{"compound": "RuTiSi", "space_group": "Pnma, orthorhombic", "system": "under uniaxial strain of -2% in the [010] direction", "method": "PBEsol", "mean atomic volume [Å3/atom]": 14.1, "experimental value": "unstrained RuTiSi (Ima2): volume 14.16 Å³/atom (diffraction)"}
{"compound": "Ru7Ir", "space_group": "Fm-3m, cubic", "method": "optB88-vdW", "mean atomic volume [Å3/atom]": 13.9}